Computed values

DFT (PBE) run on Co3Ni5Si8 (space group Pm), -1% uniaxial strain along [001] finished: longest Co bond length in the first coordination shell = 2.732 Å, average strain perpendicular to the loading direction = 0.498 %
rVV10 run on Sn3Si4C3Ge4 (space group R3m) finished: volume = 19 Å^3/atom
r2SCAN meta-GGA run on Pb2MgSn2Te5 (space group P4mm) finished: volume = 32 Å^3/atom
DFT (PBE) run on LaInO3 (space group R-3c), +2% uniaxial deformation along [0001] finished: theoretical Eg (direct) = 2.688 eV
DFT (PBE) run on NiAl (space group R-3m) finished: volume = 13 Å^3/atom [observed: NiAl (Pm-3m): volume = 11.96 Å³/atom (diffraction)]
DFT-LDA run on K2TaSbO6 (space group P4/mmm) finished: theoretical electronic band gap = 0.9 eV
DFT (PBEsol) run on LuGa3 (space group Pm-3m) (remark: without LO-TO splitting) finished: maximum zone-center phonon frequency (no LO-TO splitting) = 185 cm^-1
LAK run on Pb2FeNbO6 (space group Pmm2), ferromagnetic finished: maximum site-projected spin moment = 4.162 μ_B [observed: PbFe0.5Nb0.5O3 (alloy, rhombohedral perovskite, R3): ordered moment = 0.8 μB (polycrystal, for Fe, 77 K, neutron diffraction)]
PBEsol+D3(BJ) run on Sb2SSeI2, sheet, +3% biaxial strain in its plane finished: electron affinity χ = 4.3 eV
PET-OMat-S (machine-learned potential) run on In6P5As (space group Pmm2) finished: lowest zone-centre optic mode frequency (negative when imaginary) = 45.33 cm^-1
DFT-LDA run on CdS (space group P6_3/mmc) finished: volume = 20 Å^3/atom [observed: CdS (F-43m): volume = 24.81 Å³/atom (diffraction)]
r2SCAN meta-GGA run on ordered MgGe0.5Si0.5O3 (space group Cc), +2.4% biaxial strain in (010), no Poisson relaxation finished: theoretical electronic band gap = 3.9 eV